First-principles data

Al5P3Sb2 (Imm2, #44) / HSE06 hybrid DFT / formation energy per atom: -0.50 eV/atom
HfS3 (P21/m, #11) / HISS+SOC / calculated widest gap in the density of states around E_F: 2.319 eV / calculated E_gap (HOMO-LUMO): 2.319 eV; vs expt.: band gap 2.45 eV (monoclinic P2_1/m, single crystal, UV-VIS absorption)
In2AlP2As (P3m1) / r2SCAN meta-GGA / calculated widest gap in the density of states around E_F: 1.061 eV / calculated E_gap (HOMO-LUMO): 1.061 eV
Ag2In2SeTe3 (C2, #5) / r2SCAN meta-GGA / a: 14.06 Å / lattice constant b: 6.451 Å / unit-cell parameter c: 6.410 Å
Mn3Si (Pmmn), (100) surface, 8.2 Å film / r2SCAN meta-GGA / average DOS within approximately ±0.2 eV of the Fermi level: 0.805 states/eV per atom / spin polarization ratio near the Fermi energy: -15.97 % / maximum spin magnetic moment on a single atom: 3.133 μB
Pd4NiAlP (P4/mmm, #123), Zn substitutional on Pd, site fraction 1/16 / r2SCAN meta-GGA / substitution energy: 0.91 eV
Ba4PbAt4 (001) surface (C2/m, #12), slab thickness = 10.6 Å / HSE06 hybrid DFT / calculated direct gap E_g,dir: 0.979 eV
HfNb2B4 (Immm, #71), C substitutional on B (9-fold site), site fraction 1/20 / r2SCAN meta-GGA / average DOS within approximately ±0.4 eV of the Fermi level: 0.190 states/eV per atom